Computed values

In the lab, AuSn2 (Pbca) shows a volume of 23.72 Å³/atom (diffraction). According to TPSS, AuSn2 [No. 139] has a volume of 23.4 Å³/atom. As measured, GeTe (R3m) has a shear modulus of 20 GPa (resonant ultrasound spectroscopy at room temperature) and a Young's modulus of 50.9 GPa (resonant ultrasound spectroscopy at room temperature). According to DFT (PBEsol), rhombohedral germanium telluride has a shear modulus (Hill average) of 34.44 GPa, a Young's modulus (Hill average) of 82.35 GPa, an elastic constant C11 of 108.5 GPa, an elastic constant C12 of 18.53 GPa and an elastic constant C13 of 26.47 GPa. In experiments on SbTaO4 (Pnna), the volume is 13.37 Å³/atom (diffraction). According to DFT (PBE), SbTaO4 [Cmmm] has a volume of 13.9 Å³/atom. According to vdW-DF, Mg2GeSiN4 [Pc] has a calculated band gap of 3.74 eV. At the DFT (PBE) level, a sheet of Zn2ClBr3 shows an ionization energy of 7.07 eV. According to DFT (PBEsol), strontium metaniobate (SrNb2O6) [No. 123] (remark: doubtful) has a hole mass (harmonic mean over directions) of 1.405 m_e. According to MACE-MPA-0 (machine-learned potential), GeSiO4 [No. 20] (ε_biax = +1% in the (001) plane) has a volume of 16.0 Å³/atom. At the PBE+D3(BJ) level, CaH2O2 [P-3m1] (-1.5% biaxial strain in the (0001) plane) shows a hole mass (harmonic mean over directions) of 1.239 m_e, an energy relative to the unstrained cell of 2.416 meV/atom and a mean in-plane stress, positive in tension of -2.072 GPa. According to DFT (PBE), SiGa [No. 221] has a mean Fermi velocity of 14.64 10⁵ m/s. According to MACE-MPA-0 (machine-learned potential), FeCoPd [No. 107] (remark: doubtful: it relaxed to a cell whose proportions differ from the given one's by over 8%) has a formation energy of 0.01 eV/atom. According to DFT (PBEsol), Nb2Ti6Si7Ge [No. 47] (at a pressure of 6 GPa) has a calculated band gap of 0.00 eV. According to DFT (PBE), cristobalite-type boron arsenate [No. 82] has a formation energy of -1.67 eV/atom. According to DFT (PBEsol), PbSi3C2Ge2 [No. 160] has a density of 5.906 g/cm³, a mean distance to the nearest neighbour of 2.152 Å, a lattice constant a of 3.162 Å, a lattice constant c of 44.90 Å and a mean distance from the Pb site to its first shell of neighbours of 2.425 Å. At the DFT (PBE) level, a two-dimensional crystal of molybdenum disulfide (MoS2) (remark: without LO-TO splitting) shows a highest zone-center phonon frequency of 459 cm-1. According to DFT (PBEsol), Ag2CuSn [No. 119] has a density of states within about 0.2 eV of the Fermi level of 0.260 states/eV per atom. At the DFT (PBEsol) level, Ca2In2O5 [C2/c] shows a density of 5.304 g/cm³, a mean distance to the nearest neighbour of 2.146 Å, a lattice constant a of 9.862 Å, a lattice constant b of 5.902 Å, a lattice constant c of 9.612 Å and a β of the conventional cell of 119.2 °.